Task: estimate the r²SCAN+D3(BJ) result for Br6CsGe2K [Pm, No. 6] (uniaxial strain ∥ [100]: -3%).
Answer: volume per atom 34.6 Å³/atom

Q: What does r²SCAN give for NiSi2 [Fm-3m]?
A: The volume per atom is 13.0 Å³/atom.
Measurements on it find a volume of 13.17 Å³/atom (diffraction).

Task: estimate the WC result for MgAg2 [Cmcm] (remark: doubtful: it relaxed to a cell whose proportions differ from the given one's by over 8%).
Answer: volume per atom 17.3 Å³/atom

Q: What does PET-OMat-S (machine-learned potential) give for AsGaInSb [R3m, No. 160] (biaxially strained by -1% in the (0001) plane)?
A: The volume per atom is 29.8 Å³/atom.